First-principles data

At the HISS level, AgGa3As2Te2 (P-4m2, no. 115) shows a calculated bandgap energy of 1.12 eV. According to HSE06 hybrid DFT, ScInAl2N4 (P-4m2) (+0.8% biaxial strain in the (001) plane) has a calculated bandgap energy of 3.12 eV. At the PBEsol+DMFT level, Hf2Nb2Al3 (P6/mmm) shows a calculated bandgap energy of 0.00 eV. According to HSE06 hybrid DFT, LaPdAg2 (R3m) has a calculated bandgap energy of 0.00 eV. According to SCAN0, KCaCoH6 (F-43m) has a calculated bandgap energy of 5.81 eV. At the MS-B86bl level, SeO2 (P41212) shows a calculated bandgap energy of 2.60 eV. According to MGGAC, Pb5CdS6 (P-3m1) has a calculated bandgap energy of 0.86 eV. At the HISS level, Zr5GeTa2C2 (I4/mmm) shows a calculated bandgap energy of 0.00 eV. According to GW (G0W0@r2SCAN), K4H2ClBr (P2/m, no. 10) (at 6 GPa) has a calculated bandgap energy of 7.17 eV. According to DD-RSH-CAM, post-perovskite MgGeO3 (+2% biaxial (010) strain at constant perpendicular cell length) has a calculated bandgap energy of 5.91 eV. In the lab, unstrained MgGeO3 (Pbca) shows an optical gap of 5.68 eV (polycrystal, 295 K, diffuse reflectance). According to HISS, Mo2P3 (P-6m2) (+2.25% biaxial strain in the (0001) plane, other dimensions held) has a calculated bandgap energy of 0.00 eV. At the HSE06 hybrid DFT level, Sr2Sc2O5 (C2/m, no. 12) shows a calculated bandgap energy of 5.26 eV. According to optB88-vdW, B19 TiPd (Pmma, no. 51) has a calculated bandgap energy of 0.00 eV. At the r2SCAN+rVV10 level, ZrRuFeSn (F-43m, no. 216) (ε_[110] = +0.8%, uniaxial) shows a calculated bandgap energy of 0.21 eV. At the DFT-LDA level, ferroelectric orthorhombic HfO2 (ε_[100] = +0.5%, uniaxial) shows a calculated bandgap energy of 4.24 eV. In experiments on unstrained HfO2 (phase not stated), the band gap is 6.0 eV. According to HISS+SOC, YRh3Ga2 (P6/mmm, no. 191) has a calculated bandgap energy of 0.00 eV. At the HSE06 hybrid DFT level, Mg3GeSe4 (I-42m, no. 121) (using the Mg3SnSe4 cell parameters) shows a calculated bandgap energy of 1.94 eV. According to DFT-LDA, YMnSi (P4/nmm, no. 129) has a calculated bandgap energy of 0.00 eV. At the HISS+SOC level, Ba2GaSi3 (Pmm2, no. 25) shows a calculated bandgap energy of 0.00 eV. According to SCAN, BaCaZnP2 (Cmc2_1, no. 36) has a calculated bandgap energy of 0.91 eV. According to DD-RSH-CAM, BeMgCd2Te2Se2 (Cmm2, no. 35) has a calculated bandgap energy of 2.27 eV. At the DFT-LDA level, ZnSbS3 (C2/m, no. 12) shows a calculated bandgap energy of 0.19 eV. At the r2SCAN meta-GGA level, ordered Sr1.5Ca0.5Rh3Mg (R3m, no. 160) shows a calculated bandgap energy of 0.00 eV. At the SCAN+rVV10 level, PdIn (P6_3/mmc, no. 194) shows a calculated bandgap energy of 0.00 eV. In experiments on PdIn (B2, Pm-3m), the band gap is 0 eV (a metal, no gap). At the HSE06 hybrid DFT level, Ta2VSi2 (P4/mbm) shows a calculated bandgap energy of 0.00 eV. According to PBEsol+D3(BJ), MgZnGeSe4 (I-4, no. 82) has a calculated bandgap energy of 1.49 eV. According to PBEsol+SOC, DyIrSi3 (I4mm, no. 107) (ε_[100] = +2%, uniaxial) has a calculated bandgap energy of 0.00 eV. At the GW (G0W0@PBE) level, NaLiSrSiO4 (I-4, no. 82) (-2% (001) biaxial strain) shows a calculated bandgap energy of 7.15 eV. According to HSE06+D3(BJ), BiSb3SeTe5 (Pm, no. 6) (using the InSb3SeTe5 cell parameters) has a calculated bandgap energy of 0.15 eV. According to HSE06 hybrid DFT, Zr3PtRh2Zn3 (P-62m, no. 189) has a calculated bandgap energy of 0.00 eV. At the HSE06 hybrid DFT level, Cd2MnI5Cl (Cm, no. 8) (ε_[100] = -1.5%, uniaxial) shows a calculated bandgap energy of 3.03 eV. At the HSE06 hybrid DFT level, Cs3Au2Cl2Br3 (I4/mmm, no. 139) shows a calculated bandgap energy of 2.35 eV.